DFT results

ordered CdSe0.5Te0.5 [C222, no. 21], C222 ordering | PET-OMAD-S (machine-learned potential) | volume 31.1 Å³ per atom
half-Heusler titanium cobalt antimonide [F-43m, no. 216], -2.4% uniaxial deformation along [110] | PBEsol | volume 16.3 Å³ per atom
rock-salt InN [Fm-3m], -0.75% uniaxial strain along [001] | MACE-MPA-0 (machine-learned potential) | volume 12.9 Å³ per atom [experimental value: unstrained InN (P63mc): volume = 15.39 Å³/atom (diffraction)]
ZrWMo2S8 [Pmm2] | GFN1-xTB (tight binding) (remark: doubtful: it relaxed to a cell whose proportions differ from the given one's by over 8%) | volume 18.4 Å³ per atom
ordered Ga0.5Al0.5As [P3m1, no. 156] | PBE | volume 23.6 Å³ per atom
Sn4C9Si3 [P3m1, no. 156], (0001) biaxial strain, ε = +0.8% | rVV10 | volume 13.5 Å³ per atom
spinel cadmium aluminum oxide [Fd-3m, no. 227] | MACE-MPA-0 (machine-learned potential) | volume 10.8 Å³ per atom
Al2Ga2CdMgO8 [Imm2, no. 44], -1% uniaxial deformation along [100] | CHGNet 0.3.0 (machine-learned potential) | volume 10.8 Å³ per atom
InAuCs2I6 [P4/mmm, no. 123] | PBE | volume 43.3 Å³ per atom
SnGe2O6 [C2, no. 5], C2 ordered phase, 67% dissimilar pairs | MACE-MPA-0 (machine-learned potential) | volume 15.7 Å³ per atom
W3NbCN3 [Cm, no. 8], (001) biaxial strain, ε = +3% | MACE-MPA-0 (machine-learned potential) | volume 10.6 Å³ per atom
SnBaCs2Br2Cl4 [I4/mmm, no. 139] | r2SCAN | volume 40.6 Å³ per atom
Y2La2N3F3 [Pm, no. 6], -0.8% uniaxial deformation along [001] | SevenNet-0 (machine-learned potential) | volume 17.4 Å³ per atom
In2TeO [Ama2] | MACE-MPA-0 (machine-learned potential) (remark: doubtful: it relaxed to a cell whose proportions differ from the given one's by over 8%) | volume 28.2 Å³ per atom
Pb2SnS3 [I4/mmm, no. 139], +1.5% uniaxial deformation along [001] | PBE | volume 26.8 Å³ per atom
ReWS4 [P-6m2, no. 187] | PBE+D3(BJ) | volume 17.1 Å³ per atom